Calculated properties

Crystal  Symmetry  Case  Functional  Remark  Result  experiment
(11-20) AsBInN surface  R3m  slab thickness = 6.9 Å  PBE  -  ionization potential (IP) 4.65 eV  -
Bi4STe5  -  freestanding sheet  PBE  -  mixing energy relative to isostructural Bi2Te3 and Bi2S3 sheets 16.80 meV/atom  -
Sb2Se2Te  R3m  sheet, 3 layers  r2SCAN+D3(BJ)  doubtful  conduction band minimum below the vacuum level 5.49 eV  -
PtSe2Te2Ti  P3m1  Bi_Te (site 2 of 4), 8.33% Bi substitution  PBE+D3(BJ)  doubtful  c-axis lattice parameter 22.18 Å  -
(11-20) NaSbSeTe surface  R3m  slab thickness = 6.3 Å  SCAN  -  ionization potential (IP) 4.71 eV  -
6R-lead(II) iodide  R-3m  freestanding sheet, N = 4 layers  LDA  -  calculated smallest direct gap 2.124 eV  PbI2 (P63mc): optical gap 2.58 eV (nanostructure, 3 layers, 3 nm, 4 K, exciton photoluminescence peak wavelength)
Ge2SSe  Cm  neutral Ge vacancy (site 2 of 2), 36-atom cell  PBE  -  calculated largest Eg near the Fermi energy 0.272 eV; calculated E_gap (HOMO-LUMO) 0.000 eV  undoped Ge2SSe (alloy, Pnma): band gap 1.28 eV (optical absorption)
NbS8TaW2  Pmm2  -  r2SCAN+D3(BJ)  -  ΔEf -1.11 eV atom⁻¹  -
(0 0 1) cubic niobium monocarbide surface  -  slab thickness = 13.3 Å  PBE  doubtful: it includes the strain energy of another functional's geometry  γ_surf 1.34 J m-2  NbC (Fm-3m): mean surface energy 2.35 J/m²
BaAg2As2  I4/mmm  -  PBEsol  -  lattice parameter a 4.487 Å; c-axis lattice parameter 11.25 Å; D_calc 7.374 g/cc; average nearest-neighbor distance 2.821 Å; minimum atomic pair distance r_min 2.638 Å  a = 4.603, c = 10.867 Å (single crystal, 295 K, single-crystal and powder X-ray diffraction)
(11-20) Ge3Si2Sn surface  P3m1  H-capped slab of thickness 4.1 Å  PBEsol  -  conduction band minimum below the vacuum level 3.04 eV  -
Ge3Si  P63mc  (10-10) surface, 10.4 Å film, hydrogen-capped  r2SCAN  -  calculated smallest direct gap 1.058 eV  -
In5GaTe2Se4  Cm  -  PET-OMat-S+D3(BJ) (machine-learned potential)  -  bulk elastic modulus 26 GPa  -
(11-20) AlO4ScZn surface  R3m  slab thickness = 4.8 Å  SevenNet-0 (machine-learned potential)  -  γ_surf 1.22 J m-2  -
CdZnO2  P3m1  (11-20) surface, 8.4 Å film  HSE03  -  ionization potential (IP) 6.44 eV  -
(0 1 0) PtSi2Ti surface  Pmc2_1  slab thickness = 4.7 Å  PBE  -  WF 4.76 eV  -